r2SCAN meta-GGA run on MgCd2SSe2 (Cmc21) finished: m_h* (harmonic average over directions) = 0.482 m_e
r2SCAN+SOC run on trigonal S2 Se1 Zn3 (P31m), (101̄0) slab, slab thickness = 17.3 Å finished: electron affinity = 3.59 eV
r2SCAN+rVV10 run on alpha-MoO₃, point defect As_Mo, with 12.5% arsenic finished: a-axis lattice constant = 13.76 angstrom, unit cell dimension b = 3.673 angstrom, lattice parameter c = 3.879 angstrom, mean distance between the dopant and its 4 nearest neighbours = 1.776 angstrom, lattice volume change on a per-atom basis = -0.917 %
r2SCAN meta-GGA run on tetragonal Co9 Si2 Th1 (I4₁/amd), point defect Fe_Co (10-fold site), 1 in every 18 substituted finished: mean density of states in a window of roughly ±0.4 eV centred on E_F = 0.942 states/eV per atom, spin polarisation near the Fermi level = -47.57 %, total spin magnetic moment of the cell = 24.41 μB, largest local spin magnetic moment μ_spin = 2.739 μB
DFT-LDA run on hexagonal Rh3 Ti5 (P6₃/mcm) finished: mean density of states in a window of roughly ±0.4 eV centred on E_F = 1.223 states/eV per atom
DFT-LDA run on tetragonal Bi1 Sc1 Se1 (P4/nmm), neutral point defect Bi_Se, periodic cell with 24 atoms finished: mean density of states in a window of roughly ±0.4 eV centred on E_F = 0.491 states/eV per atom
PBEsol+DMFT run on rhombohedral Au1 Fe1 O6 Sr2 (R3̄) (remark: not the ground state) finished: largest long-lived d-shell local moment in the paramagnetic state = 4.401 μB, instantaneous d-shell moment (maximum over sites) = 4.472 μB
DFT (PBEsol) run on orthorhombic Co4 Ir4 Nb1 Ti3 (Imm2) finished: mean density of states in a window of roughly ±0.4 eV centred on E_F = 0.730 states/eV per atom, highest Γ-point phonon frequency of the simulation cell = 291.2 cm⁻¹, excess enthalpy over a mechanical mixture of P63/mmc NbIrCo and P63/mmc TiIrCo = -4.493 meV/atom
r2SCAN meta-GGA run on hexagonal Ag1 Al1 Y1 (P6̄2m), (101̄0) slab, slab thickness = 18.6 Å finished: vacuum work function = 3.18 eV
r2SCAN+SOC run on monoclinic Al4 Nb1 Ni2 Ta1 (Cm), point defect Sn_Ta, 1 in every 4 substituted finished: mean density of states in a window of roughly ±0.4 eV centred on E_F = 0.577 states/eV per atom
HSE12s+SOC run on tetragonal Ba2 F6 Mg1 (I4/mmm), (100) slab, slab thickness = 4.0 Å finished: ionization energy = 9.94 eV
HSE06 hybrid DFT run on hexagonal Mo3 Ni1 Ru2 (P6̄m2) finished: mean density of states in a window of roughly ±0.2 eV centred on E_F = 0.609 states/eV per atom
DFT-LDA run on monoclinic Ca1 P4 Y2 Zr1 (P2/m), neutral point defect V_Y (site 2 of 2), periodic cell with 32 atoms finished: mean density of states in a window of roughly ±0.4 eV centred on E_F = 0.390 states/eV per atom
TASK run on orthorhombic Au1 In1 Te2 (Pccm), freestanding sheet, 2 layers thick finished: calculated smallest direct gap = 2.299 eV
r2SCAN+D3(BJ) run on orthorhombic Ge2 La1 Pd1 (Cmcm) finished: average volume per atom = 20.8 Å³/atom
HSE06 hybrid DFT run on trigonal Al4 As1 P1 Sb2 (P3m1), point defect Ga_Al (next to 1 As and 3 Sb), 1 in every 36 substituted (remark: doubtful: it includes the strain energy of another functional's geometry) finished: substitution energy = 0.13 eV
DFT (PBEsol) run on Y4Ag2ZnAl (R-3m), (10-10) surface, 5.8 Å film finished: surface energy = 1.27 J m⁻²
r2SCAN meta-GGA run on monoclinic Ir1 Mg1 Na2 O4 (P2/m), point defect Cl_O (6-fold site), 1 in every 16 substituted finished: a-axis lattice constant = 5.307 angstrom, unit cell dimension b = 3.162 angstrom, lattice parameter c = 5.626 angstrom, mean distance between the dopant and its 6 nearest neighbours = 2.438 angstrom, lattice volume change on a per-atom basis = 3.869 %
PET-OMat-S (machine-learned potential) run on orthorhombic Pt1 Rh2 (Pnma), (100) slab, slab thickness = 5.4 Å finished: surface energy = 2.32 J m⁻²
DFT (PBEsol) run on Ba2LaNbO6 (C2/m), Ga substituting for Nb, 1 in 4 finished: total spin magnetic moment of the cell = 2 μB, largest local spin magnetic moment μ_spin = 0.223 μB
HSE06 hybrid DFT run on hexagonal Fe3 Hf2 Sn1 (P6₃/mmc), (101̄0) slab, slab thickness = 4.4 Å (remark: doubtful: it includes the strain energy of another functional's geometry) finished: surface energy = 2.21 J m⁻²
DFT (PBEsol) run on hexagonal WC (P6̄m2), point defect Re_W, 1 in every 18 substituted finished: mean density of states in a window of roughly ±0.4 eV centred on E_F = 0.136 states/eV per atom
DFT (PBEsol) run on tetragonal O6 Sr2 W1 Zn1 (I4/m) finished: average volume per atom = 12.3 Å³/atom; vs experiment: O6 Sr2 W1 Zn1 (Fm-3m): volume 12.59 Å³/atom (diffraction)
r2SCAN meta-GGA run on trigonal Ag1 F6 Sn1 Tl1 (P312), neutral point defect Tlᵢ, periodic cell with 27 atoms finished: maximum host-atom displacement Δr_max = 2.385 angstrom
HSE06 hybrid DFT run on cubic Cs1 Hg1 Rb1 Te1 (F4̄3m), neutral point defect Rb_Cs, periodic cell with 32 atoms finished: mean outward displacement of first-shell atoms from the defect site = -0.084 angstrom, maximum host-atom displacement Δr_max = 0.097 angstrom
DFT (PBEsol) run on tetragonal Ag1 Ti1 Zn6 (P4/mmm), point defect Sc_Ti, 1 in every 4 substituted finished: mean density of states in a window of roughly ±0.4 eV centred on E_F = 0.356 states/eV per atom
PET-OMat-S (machine-learned potential) run on tetragonal Au2 Ni1 Zn1 (P4mm), (110) slab, slab thickness = 8.1 Å finished: surface energy = 1.01 J m⁻²
MVS run on orthorhombic C5 Hf3 Ti2 (Immm) finished: mean density of states in a window of roughly ±0.4 eV centred on E_F = 0.125 states/eV per atom
HISS run on dittmarite-type KH₂NiPO₅, (100) slab, slab thickness = 8.3 Å finished: ionization energy = 7.45 eV
r2SCAN meta-GGA run on orthorhombic Cs2 Mn3 Se4 (Ibam), neutral point defect V_Se, vs. pure elements, 36 atoms/cell (remark: not the ground state) finished: defect formation enthalpy ΔH_f = 3.88 eV
r2SCAN meta-GGA run on trigonal Co1 Ni2 Si5 W1 (P3m1), (112̄0) slab, slab thickness = 3.7 Å finished: average nearest-neighbour interatomic distance = 2.234 angstrom, extent of the slab's atomic coordinates along the surface normal = 2.563 angstrom, minimum nearest-neighbour distance = 2.165 angstrom
DFT (PBEsol) run on Nb3Te4 (P63/m), Au substituting for Nb, 16.7% Au finished: mean density of states in a window of roughly ±0.4 eV centred on E_F = 0.495 states/eV per atom